Calculated properties

r²SCAN run on yavapaiite-type SrGeP2O8 (space group C2/m), (001) in-plane biaxial strain of +2.4%, no out-of-plane cell relaxation finished: calculated smallest direct gap = 4.937 eV
HSE06 run on Li2SnGeS4 (space group Cm), -0.5% (100) biaxial strain finished: calculated smallest direct gap = 2.881 eV, strain energy E_s = 0.712 meV per atom, mean in-plane stress σ_∥ (positive = tensile) = -0.417 GPa
GLLB-SC run on SrCaTi4O10 (space group P1), -2% (100) biaxial strain finished: calculated smallest direct gap = 5.374 eV
TM run on InGeTe3 (space group R-3), (0001) in-plane biaxial strain of -4.5%, no out-of-plane cell relaxation finished: calculated smallest direct gap = 0.200 eV
HSE06 run on Na2YLaTe4 (space group P2/m) finished: calculated smallest direct gap = 1.975 eV, hole effective mass (harmonic mean over directions) = 0.393 m0
HSE06+D3 run on C7H5NO5 (space group P-1) finished: calculated smallest direct gap = 3.643 eV, hole effective mass (harmonic mean over directions) = 3.151 m0
rev-vdW-DF2 run on As4S2TeSeCl4 (space group Cm) (remark: doubtful: it relaxed to a cell whose proportions differ from the given one's by over 8%) finished: calculated smallest direct gap = 0.977 eV
sX-LDA run on AuCoS2 (space group R-3m) finished: calculated smallest direct gap = 3.021 eV
sX-LDA run on Ca2AgBiTe4 (space group P2/m) finished: calculated smallest direct gap = 0.920 eV
HSE06+D3 run on C6FI2N3O6 (space group C2), at 1 GPa finished: calculated smallest direct gap = 2.987 eV
LDA run on C13H6F4O4Te (space group P212121) finished: calculated smallest direct gap = 2.189 eV
B3LYP run on Fr2AsOF5 (space group I4mm) finished: calculated smallest direct gap = 5.425 eV
PBEsol run on NaMgAsO4 (space group I-4) finished: calculated smallest direct gap = 3.994 eV
HSEsol run on ordered Mg0.5Hg0.5S (space group P3m1) finished: calculated smallest direct gap = 1.688 eV, hole effective mass (harmonic mean over directions) = 0.394 m0
LDA run on ordered Mg0.5Zn0.5Te (space group P3m1) finished: calculated smallest direct gap = 1.586 eV
HSE12s run on TlSeS (space group P21/c), at p = 3 GPa finished: calculated smallest direct gap = 1.336 eV
r²SCAN run on ordered Sn0.2Ge0.8S (space group Immm), in the SnGe4Se5 lattice (remark: doubtful: the gap is so narrow that the bands may be crossed or inverted) finished: calculated smallest direct gap = 0.184 eV
TASK run on CS14 (space group R-3m), at p = 1.5 GPa finished: calculated smallest direct gap = 3.158 eV
DSH run on Ba2In2O5 (barium indate) (space group Ima2), [010] axis strained uniaxially by +1% finished: calculated smallest direct gap = 3.123 eV [lab value: Ba2In2O5 (Ima2): optical gap = 2.94 eV (at an unstated temperature, by diffuse reflectance spectroscopy, on a polycrystal)]
DSH run on MgAsP (space group C222), +0.75% shear, axes [001] and [010] finished: calculated smallest direct gap = 1.810 eV, median photon energy hν for optical transitions = 4.880 eV
PBEsol run on orthorhombic tridymite (silica) (space group C2221), [100] axis strained uniaxially by -1% finished: calculated smallest direct gap = 5.611 eV [lab value: unstrained SiO2 (P42/mnm): optical gap = 8.75 eV (single crystal, 290 K, optical absorption threshold)]
PBE0-1/3 run on Li12As2BiP (space group Imm2), [010] axis strained uniaxially by -1.2% finished: calculated smallest direct gap = 2.978 eV
HSE06 run on GaAl4N2P3 (space group R3m), +0.8% (10-10) biaxial strain finished: calculated smallest direct gap = 0.302 eV
GW (G₀W₀@HSE06) run on LiFeS2 (space group I-42d) finished: calculated smallest direct gap = 3.563 eV